{"compound": "Cr5Ge3", "space_group": "I4/mcm, No. 140", "method": "GGA-PBE", "remark": "in its own antiferromagnetic order", "magnetization M [μB per atom]": 0.00}
{"compound": "huebnerite manganese tungstate", "method": "PBE+D3", "remark": "D3 may have made this false", "a-axis lattice constant [Å]": 4.744, "unit-cell parameter b [Å]": 5.749, "unit-cell parameter c [Å]": 4.993, "crystallographic angle β [degrees]": 91.05, "experiment": "a = 4.824, b = 5.75, c = 4.99 Å (on the paper's own axes)"}
{"compound": "NaGe3P3", "space_group": "Pmc21", "method": "r2SCAN-L", "atomic volume [Å³ per atom]": 22.7, "experiment": "volume = 22.51 Å³/atom (93 K, diffraction)"}
{"compound": "diamond cubic silicon", "method": "LAK", "longitudinal sound speed cl [km/s]": 9.29, "transverse sound speed cT [km/s]": 5.73, "Debye temperature θD [K]": 687, "experiment": "longitudinal speed of sound = 9 km/s (cubic), transverse speed of sound = 5.33 km/s, Debye temperature = 625 K (diamond type)"}
{"compound": "silver(I) tungstate (Ag2WO4)", "space_group": "Pnn2, No. 34", "method": "vdW-DF2", "ΔEf [eV per atom]": -1.58, "experiment": "Ag2WO4 (phase not stated): formation enthalpy = -965.71 kJ/mol"}
{"compound": "NdPt2", "space_group": "Fd-3m, No. 227", "method": "optB86b-vdW", "a-axis lattice constant [Å]": 7.748, "experiment": "a = 7.694 Å (diffraction)"}
{"compound": "PbVO2(SeO3)F", "space_group": "Pbca, No. 61", "method": "PBE+U", "atomic volume [Å³ per atom]": 15.3, "experiment": "volume = 14.46 Å³/atom (293 K, diffraction)"}
{"compound": "α-sodium molybdate", "method": "vdW-DF-cx", "ΔEf [eV per atom]": -2.13, "experiment": "formation enthalpy = -2.171 eV/atom (298 K)"}
{"compound": "Ti2CS", "space_group": "P63/mmc, No. 194", "method": "r²SCAN", "elastic stiffness coefficient c33 [GPa]": 378, "elastic stiffness coefficient c44 [GPa]": 164, "elastic stiffness coefficient c66 [GPa]": 125}
{"compound": "cubic rubidium hexaiodotellurate", "method": "BLYP", "ΔEf [eV per atom]": -0.77}
{"compound": "CASN (CaAlSiN3)", "space_group": "Cc, No. 9", "method": "optB86b-vdW", "a-axis lattice constant [Å]": 9.880, "unit-cell parameter b [Å]": 5.667, "unit-cell parameter c [Å]": 5.052, "crystallographic angle β [degrees]": 90.15}
{"compound": "phosphorus pentaselenide (P2Se5)", "space_group": "P21/c, No. 14", "method": "GGA-PBEsol", "ΔEf [eV per atom]": 0.01}